Simulation summary

At the N12 level, L10 NbIr ((110) in-plane biaxial strain of -1.6%) (remark: without LO-TO splitting) shows a maximum zone-center phonon frequency (no LO-TO splitting) of 209 1/cm. At the r2SCAN meta-GGA level, SrNiTeO6 [P312] (+3.6% biaxial (0001) strain at constant perpendicular cell length) (remark: without LO-TO splitting) shows a maximum zone-center phonon frequency (no LO-TO splitting) of 665 1/cm. At the HSE06 hybrid DFT level, Sr4Ga6O12Te [I-43m] (remark: without LO-TO splitting) shows a maximum zone-center phonon frequency (no LO-TO splitting) of 822 1/cm. According to HSE06 hybrid DFT, D022 NbPd3 [I4/mmm] ((110) in-plane biaxial strain of -1%) (remark: without LO-TO splitting) has a maximum zone-center phonon frequency (no LO-TO splitting) of 227 1/cm. According to rev-vdW-DF2, h-boron nitride (remark: without LO-TO splitting) has a maximum zone-center phonon frequency (no LO-TO splitting) of 1339 1/cm. Experimentally, it has a highest zone-centre phonon of 1366 cm⁻¹ (hexagonal, AA' stacking, Raman spectroscopy). At the r2SCAN+D3(BJ)-ATM level, RbGaH4 [F-43m] ((111) in-plane biaxial strain of +1%) (remark: without LO-TO splitting) shows a maximum zone-center phonon frequency (no LO-TO splitting) of 1873 1/cm. At the HSE06 hybrid DFT level, NbIrCo2 [P4/mmm] (remark: without LO-TO splitting) shows a maximum zone-center phonon frequency (no LO-TO splitting) of 263 1/cm. According to GGA-PBEsol, In3AlSe6 [R3] (remark: without LO-TO splitting) has a maximum zone-center phonon frequency (no LO-TO splitting) of 264 1/cm. At the PET-MAD-S 1.6 (machine-learned potential) level, Ba2AlVO6 [Fm-3m] (remark: without LO-TO splitting) shows a maximum zone-center phonon frequency (no LO-TO splitting) of 702 1/cm. At the GGA-PBEsol level, Sr2RuN2 [I4/mmm] (remark: without LO-TO splitting) shows a maximum zone-center phonon frequency (no LO-TO splitting) of 819 1/cm. According to GGA-PBEsol, MgPdTe [F-43m] (remark: without LO-TO splitting) has a maximum zone-center phonon frequency (no LO-TO splitting) of 202 1/cm. According to r2SCAN meta-GGA, CaMgAgY [F-43m] (remark: without LO-TO splitting) has a maximum zone-center phonon frequency (no LO-TO splitting) of 226 1/cm. According to r2SCAN+D3(BJ), Ti2MoS5Se [Cm] (remark: without LO-TO splitting) has a maximum zone-center phonon frequency (no LO-TO splitting) of 405 1/cm. According to PET-OMAD-S (machine-learned potential), Pd7Tl [I4/mmm] (remark: without LO-TO splitting) has a maximum zone-center phonon frequency (no LO-TO splitting) of 215 1/cm. According to HSE06 hybrid DFT, Ta2WAl [Fm-3m] (remark: without LO-TO splitting) has a maximum zone-center phonon frequency (no LO-TO splitting) of 309 1/cm. According to GGA-PBEsol, CaMg2P2O8 [P-3] (constrained to the SrMg2P2O8 lattice) (remark: without LO-TO splitting) has a maximum zone-center phonon frequency (no LO-TO splitting) of 1137 1/cm. At the PET-MAD-S 1.6+D3(BJ) (machine-learned potential) level, CsSnTlCl6 [P312] (remark: without LO-TO splitting) shows a maximum zone-center phonon frequency (no LO-TO splitting) of 243 1/cm. According to r2SCAN+D3(BJ)-ATM, rhombohedral potassium niobium oxide (applied [11-20]–[1-100] shear of +1.5%) (remark: without LO-TO splitting) has a maximum zone-center phonon frequency (no LO-TO splitting) of 589 1/cm. When unstrained KNbO3 (R3m) is measured, the highest zone-centre phonon is 600 cm⁻¹ (A1(TO) frequency). At the HISS+SOC level, LiAgZnSiSe4 [I-4] (remark: without LO-TO splitting) shows a maximum zone-center phonon frequency (no LO-TO splitting) of 449 1/cm. According to DFT-LDA, ScBiS2 [C2/c] (ε_[010] = -2.4%, uniaxial) (remark: without LO-TO splitting) has a maximum zone-center phonon frequency (no LO-TO splitting) of 381 1/cm. According to GGA-PBEsol, alpha-PbO2 [Pbcn] (+1.2% shear strain between [001] and [100]) (remark: without LO-TO splitting) has a maximum zone-center phonon frequency (no LO-TO splitting) of 598 1/cm. Experiment gives unstrained PbO2 (P42/mnm) a highest zone-centre phonon of 653 cm⁻¹ (Raman). At the GGA-PBEsol level, As3AlN4 [R3m] (remark: without LO-TO splitting) shows a maximum zone-center phonon frequency (no LO-TO splitting) of 943 1/cm. According to r2SCAN meta-GGA, paratellurite (tellurium(IV) oxide) ((110) in-plane biaxial strain of -3%) (remark: without LO-TO splitting) has a maximum zone-center phonon frequency (no LO-TO splitting) of 778 1/cm. Experiment gives unstrained TeO2 (alpha-TeO2 tetragonal, P41212) a highest zone-centre phonon of 784 cm⁻¹ (single crystal, polarized Raman). At the HSE06 hybrid DFT level, PtPdSi4 [P4/mmm] (at 10 GPa) (remark: without LO-TO splitting) shows a maximum zone-center phonon frequency (no LO-TO splitting) of 456 1/cm. At the GGA-PBEsol level, RbAgF2 [R-3m] (remark: without LO-TO splitting) shows a maximum zone-center phonon frequency (no LO-TO splitting) of 485 1/cm. At the WC level, MnSnF6 [Fm-3m] (remark: not the ground state; without LO-TO splitting) shows a maximum zone-center phonon frequency (no LO-TO splitting) of 557 1/cm. At the GGA-PBEsol level, Ta5Ru [C2/m] (ε_[010] = -3%, uniaxial) (remark: without LO-TO splitting) shows a maximum zone-center phonon frequency (no LO-TO splitting) of 204 1/cm. According to vdW-DF3-opt2, 1T-platinum(IV) sulfide (applied [1-100]–[0001] shear of +3.38%) (remark: doubtful: it relaxed to a cell whose proportions differ from the given one's by over 8%; without LO-TO splitting) has a maximum zone-center phonon frequency (no LO-TO splitting) of 329 1/cm. Measurements on PtS2 (P-3m1) find a highest zone-centre phonon of 343 cm⁻¹ (film, Raman). According to r2SCAN meta-GGA, Zn4OTe3 [P-43m] (remark: without LO-TO splitting) has a maximum zone-center phonon frequency (no LO-TO splitting) of 334 1/cm. At the MACE-MPA-0 (machine-learned potential) level, SrGe2 [R-3m] (remark: without LO-TO splitting) shows a maximum zone-center phonon frequency (no LO-TO splitting) of 192 1/cm. At the r2SCAN meta-GGA level, Cd2Pb2STe3 [P3m1] (remark: without LO-TO splitting) shows a maximum zone-center phonon frequency (no LO-TO splitting) of 250 1/cm. At the HSE06 hybrid DFT level, Cd4HgSeTe4 [I-4] (ε_[110] = -1.2%, uniaxial) (remark: without LO-TO splitting) shows a maximum zone-center phonon frequency (no LO-TO splitting) of 170 1/cm.